First-principles data

In the lab, Nb2NiO6 (columbite, orthorhombic, Pbcn) shows a highest zone-centre phonon of 882 cm⁻¹ (powder, 300 K, micro-Raman). At the r2SCAN level, Nb$_2$NiO$_6$ in C2/m (remark: without LO-TO splitting) shows a top optical phonon of 854 cm⁻¹.
According to OFR2, IrYSi$_3$ in I4mm has an energy of formation of -0.79 eV per atom.
Experiment gives CdIn2S4 (Fd-3m) a smallest direct gap of 2.47 eV (300 K, photovoltaic effect). At the HSE06 level, CdIn2S4 in I-42m shows a theoretical smallest direct gap of 2.363 eV.
At the r2SCAN level, BiYNa$_2$O$_4$ in P2/m (remark: without LO-TO splitting) shows a top optical phonon of 481 cm⁻¹.
At the LDA level, CoVSi in F-43m (+0.8% isotropic strain within the (001) plane) shows an energy relative to the unstrained cell of 1.930 meV/atom and a mean in-plane stress, positive in tension of 3.109 GPa.
According to HSE06, SrBaS$_2$O$_8$ in R-3 (pressurized to 5 GPa) has a lattice constant a of 5.061 Å, a lattice constant c of 22.05 Å, a density of 4.248 g/cm³, a mean distance to the nearest neighbour of 1.667 Å, a shortest distance from Ba to its first shell of neighbours of 2.797 Å and a longest distance from Ba to its first shell of neighbours of 2.934 Å.
At the PBEsol+DMFT level, RhCo$_3$As$_4$ in Pm shows a largest lasting moment of a d shell in the paramagnet of 0.213 μB, a largest instantaneous moment of a d shell of 1.394 μB and a mass enhancement of the quasiparticles of 1.333.
According to r2SCAN, K2MgH3F in Immm (at 6 GPa) has a volume of 13.4 Å³ per atom.
According to r2SCAN, Zn$_2$Li$_2$Na$_2$Se$_3$S in Cm has a bulk modulus of 38 GPa.
At the HSE06 level, TiMgN$_2$ in R-3m shows a theoretical smallest direct gap of 2.587 eV.
According to r2SCAN, Sc2N in P63mc has a density of states within about 0.2 eV of the Fermi level of 0.704 states/eV per atom, a Drude plasma energy (mean over directions) of 2.942 eV, a Drude plasma energy (in the basal plane) of 3.173 eV, a Drude plasma energy (along c) of 2.414 eV, a resistivity times mean free path, ρλ (mean over directions) of 16.36 10⁻¹⁶ Ω m² and a resistivity times mean free path, ρλ (in the basal plane) of 14.93 10⁻¹⁶ Ω m².
According to r2SCAN, Sc3Ag2 in P-3m1 has a density of states within about 0.2 eV of the Fermi level of 0.963 states/eV per atom, a Drude plasma energy (mean over directions) of 2.945 eV, a Drude plasma energy (in the basal plane) of 2.955 eV, a Drude plasma energy (along c) of 2.924 eV, a resistivity times mean free path, ρλ (mean over directions) of 16.07 10⁻¹⁶ Ω m² and a resistivity times mean free path, ρλ (in the basal plane) of 16.25 10⁻¹⁶ Ω m².